{"formula": "cadmium oxide", "sg": "Fm-3m", "xc": "PBE+D3", "unit-cell edge length a [angstrom]": 4.727, "expt.": "a = 4.689 Å (cubic, 300 K)"}
{"formula": "potassium triniobate", "sg": "Cmcm", "xc": "revPBE", "mean atomic volume [A^3/atom]": 16.2, "expt.": "volume 14.91 Å³/atom (diffraction)"}